Simulation summary

At the r2SCAN+D3(BJ)-ATM level, AgPdTi₈Zn₂ (I4/mmm, No. 139) (uniaxially strained by +1% along [001], zero transverse strain) shows a density of states within about 0.4 eV of the Fermi level of 0.675 states/eV per atom, an energy relative to the unstrained cell of 0.778 meV/atom and a uniaxial stress, positive in tension of 1.567 GPa.

According to HSE06, tellurium(VI) oxide (R-3c, No. 167) (under uniaxial strain of -0.8% in the [0001] direction) has a volume of 12 Å³/atom. Experiment gives unstrained TeO3 (R-3c) a volume of 11.27 Å³/atom (diffraction).

According to PBEsol+DMFT, S₈TiW₂ (P-3m1, No. 164) (fixed HfW₂S₈ cell) has a largest lasting moment of a d shell in the paramagnet of 0.047 μB and a largest instantaneous moment of a d shell of 1.489 μB.

According to HSE06, BeCN₂ (I-42d, No. 122) (+1.5% isotropic strain within the (001) plane) has a mean electron mass of 0.85 m_e.

According to mBEEF, O₂PrRb (R-3m, No. 166) (remark: doubtful: it includes the strain energy of another functional's geometry) has an energy of formation of -2.9 eV/atom.

According to LDA, B₂Fe₂Pt (P4/mbm, No. 127) has a volume of 9 Å³/atom.

At the HSE06 level, CdLi₂SiTe₄ (I-42m, No. 121) (remark: doubtful) shows a hole mass (harmonic mean over directions) of 0.436 m_e.

At the r2SCAN level, OSe₂SiSr (P2₁2₁2₁, No. 19) shows an elastic Debye temperature of 264.2 K.

At the r2SCAN+D3(BJ) level, C₇H₁₃Cl₂N (P2₁2₁2₁, No. 19) (P = 2 GPa) shows a lowest optical phonon at the zone centre (negative if imaginary) of 28.63 cm⁻¹.

At the PBEsol level, Co₂Rh₃V₃ (Immm, No. 71) shows a net moment of 0.1 μB/atom.

According to LDA, CrNi₆Sn (P4/mmm, No. 123) (uniaxially strained by +2% along [001], zero transverse strain) has a density of states within about 0.2 eV of the Fermi level of 0.949 states/eV per atom, a spin polarisation near the Fermi level of 61.89 % and a largest spin moment on one atom of 1.495 μB.

At the HSE06 level, Co₂CuSi₂ (R3m, No. 160) shows a computed band gap of 0.0 eV.

According to SCAN+rVV10, C₃H₉ClSi (P2₁/m, No. 11) has a volume of 10 Å³/atom. When it is measured, the volume is 11.72 Å³/atom (157 K, diffraction).

According to WC, Ba₂In (P-62m, No. 189) has an elastic constant C11 of 23.65 GPa, an elastic constant C12 of 24.89 GPa, an elastic constant C13 of 16.44 GPa, an elastic constant C33 of 30.64 GPa and an elastic constant C44 of 13.11 GPa.

At the PET-OMat-S+D3(BJ) (machine-learned potential) level, KMnF3 (I4/mcm) (-1.5% uniaxial strain along [001]) (remark: not the ground state) shows an energy relative to the unstrained cell of 1.013 meV/atom and a uniaxial stress, positive in tension of -1.472 GPa.

According to r2SCAN, Ba₂O₈Ru₃ (C2/m, No. 12) (-2.4% isotropic strain within the (001) plane) has a longest distance from O to its first shell of neighbours of 2.102 Å and a strain normal to the (001) plane of 2.767 %.

At the PBEsol level, Co2Pd3Fe4 (C2/m) shows a computed band gap of 0.0 eV.

At the vdW-DF3-opt2 level, C₂H₉N₁₁O₈ (C2/c, No. 15) (P = 2 GPa) shows a mean electron mass of 5.23 m_e.

At the HSE06+D3 level, gray elemental selenium (+4.5% shear deformation between [11-20] and [0001]) shows a computed smallest direct gap of 2.349 eV, a hole mass (harmonic mean over directions) of 0.459 m_e, a median energy of the optical transitions of 4.973 eV, an energy relative to the unstrained cell of 2.276 meV/atom and a shear stress of 0.549 GPa. Measurements on unstrained Se (P3221) find a smallest direct gap of 1.95 eV (at an unstated temperature). Measurements on unstrained Se (trigonal, P3121) find a hole mass of 1.4 m_e (density-of-states).

At the PBEsol+SOC level, VMn2Si (P4/mmm) (-1.5% biaxial strain in the (001) plane) shows a net moment of 0.2 μB/atom.

At the HSE06 level, C₄MnNS₅ (C2/c, No. 15) (P = 1 GPa) shows a computed band gap of 1.7 eV.

At the PET-OMat-S (machine-learned potential) level, Cd3SbBr3 (Pm-3m) shows an energy of formation of -0.6 eV/atom.

According to BEEF-vdW, Pt₂Sn₃ (P2₁/m, No. 11) (-1.5% isotropic strain within the (010) plane) has a density of states within about 0.2 eV of the Fermi level of 0.416 states/eV per atom, an energy relative to the unstrained cell of 2.164 meV/atom and a mean in-plane stress, positive in tension of -0.815 GPa.

According to r2SCAN+rVV10, PtSe₃Sn (C2/m, No. 12) has an energy of formation of -0.4 eV/atom.